First-principles data

Compound & Symmetry & System & Functional & Volume [Å³/atom] & expt. \\
\hline
V$_{3}$Rh$_{2}$Pt & P4/mmm, No. 123 & - & DFT-PBEsol & 13.4 & - \\
W$_{2}$TiC$_{3}$ & Cm, No. 8 & - & r2SCAN+SOC & 10.5 & - \\
InTe & R-3m & -1.6% biaxial strain in the (0001) plane & PET-OMAD-S+D3(BJ) (machine-learned potential) & 32.1 & unstrained InTe (Fm-3m): volume 29.22 Å³/atom (diffraction) \\
Ti2WNi & Fm-3m & +1.5% uniaxial strain along [001] & HSEsol+SOC & 14.2 & - \\
Ta2AlCo5 & C222 & +2.4% uniaxial strain along [100] & EAM (force field) & 13.1 & - \\
Fr2Li3I5 & C2/m & - & r2SCAN+D3(BJ)-ATM & 39.5 & - \\
Ba$_{2}$LaNbO$_{6}$ & R$\bar{3}$, No. 148 & - & mBEEF & 16.2 & Ba2LaNbO6 (C2/m): volume 16.10 Å³/atom (diffraction) \\
RbIn$_{2}$BiI$_{6}$ & R3, No. 146 & - & HISS & 49.4 & - \\
Ti$_{6}$Ga$_{2}$C & P$\bar{6}$2m, No. 189 & - & HSE12s & 14.6 & - \\
NiCu$_{4}$In & P6/mmm, No. 191 & - & PET-OMat-S (machine-learned potential) & 13.3 & - \\
ordered Sn$_{0.375}$Si$_{0.125}$Ge$_{0.5}$ & R3m, No. 160 & - & DFT-PBEsol & 26.8 & - \\
IrGe & P6$_{3}$/mmc, No. 194 & - & r2SCAN+SOC & 16.2 & IrGe (Pnma): volume 15.37 Å³/atom (diffraction) \\